Calculated properties

1. tetragonal Pt2CaSi (space group I4/mcm): r²SCAN solar absorptivity of a planar surface 40 %, localized surface plasmon resonance quality factor −ε1/ε2 at 633 nm 0.04, reflectance (633 nm) 54 %, luminous transmittance in daylight (10 nm film) 27 %
2. cubic HgRhY2 (space group Fm-3m), wavelength: 633, thickness: 10: PBEsol, for the best-conducting or the mean polarisation (remark: above a zero of ε1 at 1.70 eV that is too damped to count) lowest plasmon energy (best-conducting or mean polarization) 11.10 eV
3. Cs2ZnCl4 (space group Pnma): r²SCAN total magnetic moment per atom 0.00 μ_B/atom
4. trigonal CeCs2Br6 (space group P-31m): the Bethe-Salpeter equation (on r2SCAN's bands) BSE binding energy of the lowest singlet exciton 2.058 eV, exciton singlet–triplet splitting 2.0 meV
5. Ra2MoO5 (space group Pna21): HSE06 calculated band gap 4.31 eV
6. tetragonal BiSb (space group P4/mmm): vdW-DF-cx crystal density 8.73 g/cm^3, DOS at EF 0.531 per eV per atom; vs measured: BiSb (R-3m): density = 8.392 g/cm³ (284.15 K, specific gravity of Bi-Sb alloy)
7. hexagonal CdLiBO3: HSE06 calculated min. direct gap 4.26 eV
8. monoclinic MoSe3 (space group P21/m): HSE06 calculated band gap 0.00 eV
9. hexagonal Zr5Hf (space group P-62m): r²SCAN heat of formation 0.01 eV atom⁻¹
10. monoclinic H5O2F (space group P21): r2SCAN+rVV10 crystal density 1.44 g/cm^3, energy relative to the most stable decomposition products 19 meV per atom, cohesive energy Ec 3.52 eV atom⁻¹
11. tetragonal MgEu2Si2O7 (space group P-421m): r²SCAN heat of formation -3.19 eV atom⁻¹
12. monoclinic SnC2O4 (space group C2/c): HSE06 calculated min. direct gap 3.84 eV
13. YCo2Ge2 (space group I4/mmm): r²SCAN crystal density 7.54 g/cm^3
14. trigonal Li2GeWO6 (space group P312): r²SCAN mean atomic volume 8.8 Å³/atom
15. tetragonal Al7AgCa2 (space group P4mm): r²SCAN r2SCAN logarithmically averaged phonon energy ħω_log 20.1 meV, r2SCAN product λ⟨ω²⟩ of EPC constant and mean square phonon frequency 151 meV²
16. orthorhombic BiLiSeBr2 (space group Cmcm): r²SCAN electronic dielectric constant 6.37
17. orthorhombic BC2N (space group Amm2): r2SCAN+rVV10 mean atomic volume 8.8 Å³/atom
18. pyrochlore Hf2Nd2O7: r²SCAN (remark: 4f moments left out) total magnetic moment per atom 0.00 μ_B/atom
19. delafossite TaCuN2: HSE06 calculated band gap 1.53 eV; vs measured: optical gap = 1.5 eV (powder, diffuse reflectance)
20. AgHgSI (space group P212121): r2SCAN+rVV10 electron effective mass m* 0.30 mₑ
21. orthorhombic InOI (space group Pmmn): r2SCAN, averaged at 300 K ⟨mh*⟩ 1.00 mₑ
22. trigonal Nb3Na2RbO9 (space group P3c1): DD-r2SCANH with spin-orbit coupling offset of the lowest direct gap above the band gap computed with DD-r²SCANH 0.00 eV
23. rhombohedral AlBiO3 (space group R3c): HSE06 total magnetic moment per atom 0.00 μ_B/atom
24. TaMoB2 (space group Amm2): r²SCAN crystal density 11.53 g/cm^3, energy relative to the most stable decomposition products -5 meV per atom, cohesive energy Ec 7.20 eV atom⁻¹, DOS at EF 0.37 per eV per atom
25. tetragonal In4CdRb2As (space group P4mm): r2SCAN+rVV10 heat of formation -0.31 eV atom⁻¹
26. alpha-Al2Ca3N4: HSE06 calculated band gap 3.42 eV
27. Ba6AuInN2 (space group Amm2): r²SCAN total magnetic moment per atom 0.00 μ_B/atom
28. AuCu3-type Sn3Th: r²SCAN bulk resistivity at room temperature 17.8 micro-ohm cm
29. orthorhombic Zr2RbF9 (space group Pnma): r²SCAN static dielectric constant κ 14.4
30. ThMn2SiAs4 (space group I-42m): r²SCAN electron effective mass m* 0.41 mₑ
31. orthorhombic BeCsI3 (space group Immm): r2SCAN+rVV10 crystal density 4.37 g/cm^3, energy relative to the most stable decomposition products -5 meV per atom, cohesive energy Ec 2.95 eV atom⁻¹
32. monoclinic NbGa3Ra3Si2O14 (space group C2): r²SCAN total magnetic moment per atom 0.00 μ_B/atom